Calculations on zinc-blende BP (No. 216) with GGA-PBEsol yield an atomic volume of 11.6 Å^3/atom. Measurements on it find a volume of 11.68 Å³/atom (diffraction).
With SCAN, we obtain for TaMo2WN4 (No. 38) (remark: doubtful: it includes the strain energy of another functional's geometry) an enthalpy of mixing ΔH_mix from the P-6m2 end members Mo3WN4 and Ta3WN4 of -8.355 meV per atom.